Calculated properties

In experiments on Bi2 Ge1 Te4 (R-3m), the volume is 29.61 Å³/atom (diffraction). With rev-vdW-DF2, we obtain for rhombohedral Bi2 Ge1 Te4 [R-3m] a volume of 32.4 Å³/atom.
Calculations on monoclinic Al2 Ga1 In1 N4 [Pm] with rSCAN yield a volume of 11.8 Å³/atom.
Calculations on tetragonal Hf2 I1 N3 Zn1 [P4/mmm] with PBEsol yield a volume of 14.7 Å³/atom.
With PET-OMat-S (machine-learned potential), we obtain for orthorhombic Ge1 O4 Ti1 [Cmmm] a volume of 10.3 Å³/atom.
Calculations on monoclinic caesium hydrogen selenate [P2_1/c] with PBEsol yield a volume of 17.5 Å³/atom.
Calculations on Mn4CoIr3Si4 [Pm] with LDA yield a volume of 12.6 Å³/atom.
Calculations on Zn2CdO3 [Cmc21] with SevenNet-l3i5 (machine-learned potential) yield a volume of 13.8 Å³/atom.
In the lab, Ni1 Sc1 Si1 (Pnma) shows a volume of 14.81 Å³/atom (diffraction). With PBE, we obtain for orthorhombic Ni1 Sc1 Si1 [Pnma] a volume of 15.0 Å³/atom.
In experiments on Na2Se (Fm-3m), the volume is 26.31 Å³/atom (diffraction). Calculations on antifluorite Na2Se [Fm-3m] with PBE+D3 yield a volume of 26.2 Å³/atom.
With r2SCAN, we obtain for tetragonal Br1 O4 Sb2 Y1 [P4/mmm] a volume of 16.3 Å³/atom.
With PBEsol, we obtain for cubic Ba1 Sr1 [Pm-3m] a volume of 55.0 Å³/atom.
Experimentally, In2O3 (R-3c) has a volume of 12.61 Å³/atom (diffraction). Calculations on rh-indium sesquioxide with PBE yield a volume of 13.3 Å³/atom.
Calculations on monoclinic S3 Se1 Sn2 [Cm] with r2SCAN+D3(BJ) yield a volume of 23.9 Å³/atom.
When SrCl2 (Fm-3m) is measured, the volume is 28.30 Å³/atom (diffraction). Calculations on fluorite-type SrCl2 [Fm-3m] with PET-OMAD-S (machine-learned potential) yield a volume of 27.5 Å³/atom.
Calculations on monoclinic Ge4 Hf1 O16 Si2 Sn1 [Cm] with PBE yield a volume of 10.1 Å³/atom.
As measured, AlAs (F-43m) has a volume of 22.67 Å³/atom (diffraction). With GFN1-xTB (tight binding), we obtain for zinc-blende aluminum arsenide [F-43m] a volume of 21.7 Å³/atom.
Calculations on triclinic Al1 As5 Ga2 In2 [P1] with PBEsol yield a volume of 24.8 Å³/atom.
With PBE, we obtain for Hf2SnGeO8 [Immm] a volume of 12.0 Å³/atom.
Calculations on triclinic Al1 As4 Ga1 In4 P2 [P1] with SevenNet-l3i5 (machine-learned potential) yield a volume of 26.5 Å³/atom.
With EAM (force field), we obtain for Fe2CoNi2 [I4/mmm] a volume of 11.2 Å³/atom.
In the lab, GaS (P63/mmc) shows a volume of 21.57 Å³/atom (diffraction). With vdW-DF2, we obtain for β-GaS [P63/mmc] a volume of 24.8 Å³/atom.
With LDA, we obtain for tetragonal Au1 Cu1 Sn1 [I4/mmm] a volume of 17.4 Å³/atom.
With PET-OMat-S (machine-learned potential), we obtain for trigonal N3 Ti2 Zr1 [P-3m1] a volume of 10.5 Å³/atom.
Calculations on SnGeSiN4 [P21/m] with LDA yield a volume of 12.8 Å³/atom.